Calculated properties

[r²SCAN] hexagonal Be5 Sc1 (space group P6/mmm, #191): density of states within about 0.2 eV of the Fermi level = 0.230 states/eV per atom
[PET-OMAD-S (machine-learned potential)] B2 LaZn, -2% biaxial strain in the (111) plane: volume = 24.2 Å³/atom [experiment: unstrained LaZn (Pm-3m): volume = 26.37 Å³/atom (diffraction)]
[GGA-PBEsol] monoclinic Al3 As2 P1 (space group Cc, #9): hole mass (harmonic mean over directions) = 0.273 m_e, energy relative to the Imm2 order = -0.462 meV/atom
[Stillinger-Weber (force field)] hexagonal Hg1 Te3 Zn2 (space group P6_3mc, #186): lowest optical phonon at the zone centre (negative if imaginary) = 20.90 cm⁻¹
[PBE+U] monoclinic Eu2 Na4 P4 Sn1 (space group Cc, #9): magnetic moment = 1.27 μB/atom
[GFN1-xTB (tight binding)] trigonal Ge1 Si6 Sn5 (space group P3m1, #156), -2% biaxial strain in the (0001) plane: volume = 25.9 Å³/atom
[GGA-PBEsol] tetragonal O6 Sn1 Sr2 Zr1 (space group I4/m, #87): density = 5.914 g/cm³, mean distance to the nearest neighbour = 2.169 Å, lattice constant a = 5.720 Å, lattice constant c = 8.258 Å, shortest distance from Sn to another atom = 2.058 Å
[r²SCAN] tetragonal Cu2 Sb2 Sr1 (space group P4/nmm, #129), +0.5% biaxial strain in the (001) plane: lattice constant a = 4.586 Å, lattice constant c = 10.73 Å, density = 6.742 g/cm³, mean distance to the nearest neighbour = 2.787 Å, shortest distance from Sr to its first shell of neighbours = 3.425 Å, longest distance from Sr to its first shell of neighbours = 3.927 Å [experiment: unstrained Cu2 Sb2 Sr1 (CaBe2Ge2-type tetragonal, P4/nmm): a = 4.516, c = 10.901 Å (300 K, powder XRD)]